{"formula": "(0001) rhombohedral B₆P surface", "sg": "R-3m, #166", "case": "film thickness 7.9 Å", "xc": "LDA", "IP [eV]": 5.70}
{"formula": "monoclinic BaBiO₃", "sg": "C2/m, #12", "case": "N on the O site (3-fold site), N doping level: 16.7%", "xc": "PBE", "near-Fermi-level density of states (DOS, window half-width ≈ 0.4 eV) [states/eV per atom]": 0.194}
{"formula": "PbMgO2", "sg": "P4/nmm", "case": "(100) surface, 9.6 Å film", "xc": "PBE", "conduction band minimum below the vacuum level [eV]": 3.57}
{"formula": "(10-10) rhombohedral PdNi surface", "sg": "R-3m, #166", "case": "film thickness 5.4 Å", "xc": "MEAM (force field)", "surface energy [J/m²]": 1.60}
{"formula": "(010) monoclinic Sn₂Ge₂SeTe₃ surface", "sg": "Cm, #8", "case": "film thickness 4.3 Å", "xc": "PET-OMat-S (machine-learned potential)", "surface energy [J/m²]": 0.16}
{"formula": "InGa", "sg": "Pm-3m", "case": "(110) surface, 7.5 Å film", "xc": "PET-OMat-S (machine-learned potential)", "surface energy [J/m²]": 0.27}
{"formula": "(110) monoclinic Ni₃Sn₄ surface", "sg": "C2/m, #12", "case": "film thickness 7.8 Å", "xc": "PBE", "surface energy [J/m²]": 1.01}
{"formula": "hexagonal In₂GaAlO₆", "sg": "P-6m2, #187", "xc": "PBEsol", "lattice parameter a [Å]": 3.292, "length of lattice vector c [Å]": 11.97}
{"formula": "(010) orthorhombic W₃Ge₂Si₄ surface", "sg": "Fmm2, #42", "case": "film thickness 20.6 Å", "xc": "PBEsol", "surface energy [J/m²]": 2.18}
{"formula": "ScBiO2Te", "sg": "Fmm2", "case": "neutral Bi-on-Sc antisite, under -2% of biaxial strain in the (110) plane (on the ordered crystal's own axes), 25-atom cell, from the pure elements", "xc": "MACE-MPA-0+D3(BJ) (machine-learned potential)", "formation energy [eV]": 4.77}
{"formula": "AuBr", "case": "Te substituting for Br in a sheet, 25% Te", "xc": "AM05", "remark": "doubtful: the cells may differ in a second way, such as a distortion that only some of them made, so their differences needn't come from the stated change", "workfunction [eV]": 5.33}
{"formula": "GaP", "experiment": "static permittivity 11.11 (zinc blende, 300 K)", "xc": "PBE", "static dielectric constant": 13.0}
{"formula": "trigonal Ba₃SrMn₄O₁₂", "sg": "P-3m1, #164", "xc": "PBE", "remark": "not the ground state", "directionally averaged hole effective mass (harmonic mean) [m₀]": 2.373, "maximum spin magnetic moment on a single atom [μ_B]": 2.696}
{"formula": "cubic SrCa₄La₃", "sg": "Im-3m, #229", "xc": "r2SCAN", "heat of formation [eV per atom]": 0.10}
{"formula": "In2PAs", "sg": "I-42d", "case": "(110) surface, 8.6 Å film", "xc": "PBE", "IP [eV]": 5.07}
{"formula": "rock-salt CaTe", "sg": "Fm-3m, #225", "experiment": "bulk modulus 42 GPa (powder)", "xc": "PBEsol", "incompressibility [GPa]": 41}
{"formula": "monoclinic Al₄In₂P₃As₃", "sg": "Cm, #8", "xc": "PBE", "volume per atom [Å³/atom]": 23.9}
{"formula": "(110) tetragonal CoFe₃ surface", "sg": "P4/mmm, #123", "case": "film thickness 5.9 Å", "xc": "MEAM (force field)", "surface energy [J/m²]": 2.34}
{"formula": "(11-20) trigonal InBP₂ surface", "sg": "P3m1, #156", "case": "film thickness 7.3 Å", "xc": "PBE+D3(BJ)", "IP [eV]": 4.84}
{"formula": "HfZrSe2Te2", "sg": "P2/m", "case": "neutral Zr vacancy, 24-atom cell", "xc": "PBEsol", "mean outward NN displacement Δr around the defect [Å]": 0.041, "largest displacement of a host atom [Å]": 0.378}
{"formula": "rhombohedral Ag₂NbAsO₆", "sg": "R32, #155", "xc": "PBEsol", "heat of formation [eV per atom]": -1.00}
{"formula": "monoclinic As₂Se₃", "sg": "P2₁/c, #14", "case": "two-dimensional crystal, number of layers: 1", "xc": "PBE+D3(BJ)", "cleavage energy Ecl [J/m²]": 0.43}
{"formula": "K2NaNb3S9", "sg": "P3m1", "xc": "LDA", "remark": "doubtful: it includes the strain energy of another functional's geometry", "ΔE_mix vs. R3m KNbS₃ and R3m NaNbS₃ [meV/atom]": 0.078}
{"formula": "trigonal SnSSe", "sg": "P-3m1, #164", "xc": "PBE+D3(BJ)", "volume per atom [Å³/atom]": 24.0}
{"formula": "orthorhombic Ir₂PdNi₃Si₃", "sg": "Amm2, #38", "xc": "LDA", "remark": "doubtful: it includes the strain energy of another functional's geometry", "heat of formation [eV per atom]": -0.59}
{"formula": "monoclinic Ba₃Pb₂Ge₇", "sg": "C2/m, #12", "xc": "PBE", "heat of formation [eV per atom]": -0.25}
{"formula": "monoclinic Fe₅PtNi₄", "sg": "P2/m, #10", "xc": "MACE-MPA-0 (machine-learned potential)", "modulus of rigidity (Hill average) [GPa]": 82.11, "polycrystalline Young's modulus (Hill) [GPa]": 214.4}
{"formula": "trigonal SnGe₂", "sg": "P3m1, #156", "xc": "PBEsol", "remark": "doubtful", "near-Fermi-level density of states (DOS, window half-width ≈ 0.4 eV) [states/eV per atom]": 0.092}
{"formula": "cubic TaNbCo₄", "sg": "F-43m, #216", "case": "neutral Ta vacancy, supercell size: 24 atoms, reference: pure elements", "xc": "PET-OMat-S (machine-learned potential)", "formation energy [eV]": 2.38}
{"formula": "alpha-GeSe", "case": "two-dimensional crystal, 2L", "experiment": "GeSe (orthorhombic (GeS-type, Pnma)): ionisation energy 5.47 eV (photoemission)", "xc": "rev-vdW-DF2", "IP [eV]": 4.70}
{"formula": "trigonal Ge₄Si₃C", "sg": "P3m1, #156", "case": "neutral Ge on the Si site (site 3 of 3), supercell size: 32 atoms, reference: pure elements", "xc": "optB86b-vdW", "remark": "doubtful: it includes the strain energy of another functional's geometry", "formation energy [eV]": 0.04}
{"formula": "tetragonal RhPtPb₄", "sg": "I422, #97", "xc": "PBE", "volume per atom [Å³/atom]": 23.7}